At the r²SCAN level, Th2Al (#140) shows a cell volume per atom of 28.2 Å³ per atom.

According to r²SCAN, ilmenite-type CuVO3 (R-3) has a cell volume per atom of 9.9 Å³ per atom.

According to r²SCAN, Ga2Si2O7 (#14) has a cell volume per atom of 10.9 Å³ per atom.

At the PBEsol level, Co3InSn2 (#191) shows a cell volume per atom of 16.5 Å³ per atom.

At the r²SCAN level, Zn2SnS4 (#121) shows a cell volume per atom of 22.5 Å³ per atom.

According to r²SCAN, Sc2WO6 (P321) has a cell volume per atom of 11.7 Å³ per atom.

According to r²SCAN, Ca2Ga2Se2S3 (#164) has a cell volume per atom of 24.7 Å³ per atom.

According to r²SCAN, LiSnS2 (#166) has a cell volume per atom of 19.4 Å³ per atom.

According to r²SCAN, double perovskite Ba2InSbO6 has a cell volume per atom of 14.2 Å³ per atom.

According to r²SCAN, Ba3O (#67) has a cell volume per atom of 55.5 Å³ per atom.

In experiments on TaGe2 (P6222), the volume is 15.79 Å³/atom (diffraction). At the r²SCAN level, CrSi2-type TaGe2 shows a cell volume per atom of 16.0 Å³ per atom.

At the r²SCAN level, ZrOsGe (#189) shows a cell volume per atom of 16.6 Å³ per atom.